First-principles data

Compound; Space group; System; observed; Theory; Calculated energy band gap [eV]
Li7O2Cl3; I4/mmm; -; -; HSE; 6.58
CaMg2N2; P-3m1; under uniaxial strain of -1.5% in the [0001] direction; unstrained CaMg2N2 (trigonal P-3m1): band gap 3.2 eV (powder, 300 K, diffuse reflectance); HSE; 3.33